| crystal | space group | case | functional | remark | result | measured |
|---|---|---|---|---|---|---|
| GeSi₃ | P3m1 | - | GFN1-xTB (tight binding) | - | cell volume per atom 23 Å³ per atom | - |
| AlBP₂ | P-3m1 | - | rVV10 | - | formation enthalpy 0.1 eV per atom | - |
| MoCoNi₂ | F-43m | - | r2SCAN | - | DOS within ~0.2 eV of E_F 0.837 states/eV per atom; average band velocity magnitude at E_F 2.512 10⁵ m/s; spin polarization near the Fermi level 7.33 %; highest spin magnetic moment among all atomic sites 1.641 μB | - |
| InGaO3 | R3c | -0.8% biaxial strain in the (11-20) plane | PBEsol | - | E_strain 1.414 meV per atom; average in-plane stress (tensile positive) -2.295 GPa | - |
| InBPSb | R3m | - | PBEsol | - | lattice parameter a 3.904 Å; c lattice constant 19.59 Å; D_calc 5.365 g/cm3; average nearest-neighbor distance 2.189 Å | - |
| zinc-blende GaN | - | +0.5% uniaxial strain along [111] | PBEsol | - | cell volume per atom 11 Å³ per atom | unstrained GaN (P63mc): volume 11.52 Å³/atom (diffraction) |
| Ca₂SSe | P3m1 | on the lattice of Cd2SSe | PBE | - | average nearest-neighbor distance 2.606 Å; average distance from the Ca site to its 4 nearest neighbors 2.629 Å | - |
| TiMoN2 | P4/mmm | - | LDA | - | frequency of the lowest Γ-point optical mode (negative values denote imaginary frequencies) -225.2 cm^-1 | - |
| Ni₂Si | Fm-3m | - | PBEsol | - | bulk modulus B 187 GPa | Ni2Si (Pbnm, Pnma): bulk modulus 147 GPa (third-order Birch-Murnaghan fit to 75 GPa, X-ray diffraction) |
| cristobalite-type BPO₄ | I-4 | -1% biaxial strain in the (001) plane | PBE | - | ε_s 5 | - |
| La₂NiMnS₆ | Fm-3m | at 5 GPa | PBE | - | DOS within ~0.2 eV of E_F 0.316 states/eV per atom; spin polarization near the Fermi level -14.22 %; highest spin magnetic moment among all atomic sites 3.089 μB | - |
| GaAlTe₃ | Imma | - | r2SCAN+rVV10 | - | DOS within ~0.2 eV of E_F 0.262 states/eV per atom | - |
| HgTe | F-43m | - | r2SCAN | - | lattice parameter a 6.574 Å; D_calc 7.671 g/cm3; average nearest-neighbor distance 2.847 Å | a = 6.429 Å (sphalerite, 298 K), density 8.17 g/cm³ |
| GePbCSn | P3m1 | - | r2SCAN | - | formation enthalpy 0.7 eV per atom | - |
| wurtzite SiGe | - | - | GFN1-xTB (tight binding) | - | cell volume per atom 23 Å³ per atom | - |
| InS | C2/m | -1% biaxial strain in the (001) plane | r2SCAN0 | - | calculated minimum direct energy gap 3.156 eV | unstrained InS (orthorhombic, Pnnm): smallest direct gap 2.58 eV (single crystal, 10 K, optical absorption) |
| CuGaSTe | I2₁2₁2₁ | -0.8% biaxial strain in the (010) plane | PBEsol | - | calculated E_gap 0.2 eV | - |
| Li2TaNbO6 | R3 | - | SevenNet-l3i5 (machine-learned potential) | - | formation enthalpy -2.6 eV per atom | - |
| CdSnSSe | P4/mmm | at 4 GPa | SCAN | - | DOS within ~0.2 eV of E_F 0.159 states/eV per atom; average band velocity magnitude at E_F 7.665 10⁵ m/s | - |
| Ge5Sn | P2/m | +1.2% biaxial strain in the (001) plane | LDA | - | calculated E_gap 0.0 eV | - |
| 3R-WS₂ | - | - | AM05 | - | calculated E_gap 0.9 eV | optical gap 2.07 eV (3R) |
| ZrNbB₄ | P6/mmm | on the lattice of TiNbB4 | r2SCAN | - | bulk modulus B 382 GPa | - |
| YCo₂Si₂ | I4/mmm | - | r2SCAN | doubtful: it includes the strain energy of another functional's geometry | formation enthalpy -0.8 eV per atom | - |
| CsSrBr3 | P1 | at 2 GPa | PET-OMat-S (machine-learned potential) | - | cell volume per atom 40 Å³ per atom | - |
| NaSb | P4/mmm | -1% biaxial strain in the (001) plane | PET-OMat-S (machine-learned potential) | - | frequency of the lowest Γ-point optical mode (negative values denote imaginary frequencies) 105.8 cm^-1 | - |
| TaNbP₂ | Pc | +1.5% biaxial strain in the (001) plane | PBEsol | - | longest Nb–neighbour distance in the first coordination sphere 2.549 Å; lattice strain perpendicular to the (001) planes -1.220 % | - |
| TiSiC₂ | P3m1 | -1% biaxial strain in the (11-20) plane | PBEsol | - | calculated E_gap 0.4 eV | - |
| Hf3CN2 | P-3m1 | - | SCAN | - | DOS within ~0.2 eV of E_F 0.245 states/eV per atom | - |
| InAlSb₂ | Pmn2₁ | +0.75% biaxial strain in the (100) plane | PBE | - | cell volume per atom 34 Å³ per atom | - |
| wurtzite BeTe | P63mc | +0.75% biaxial strain in the (0001) plane | HSEsol | - | calculated minimum direct energy gap 3.348 eV | unstrained BeTe (F-43m): smallest direct gap 4.2 eV |
| Pd₂Ge | P6₃/mmc | at 15 GPa | LDA+SOC | - | DOS within ~0.2 eV of E_F 0.450 states/eV per atom | - |
| LiAg₇O₄ | C2/m | -1.5% biaxial strain in the (100) plane | PBEsol | - | lattice parameter a 6.565 Å; unit-cell edge length b 6.693 Å; c lattice constant 8.997 Å; D_calc 6.940 g/cm3; average nearest-neighbor distance 1.972 Å; minimum first-shell distance around Ag 2.034 Å | - |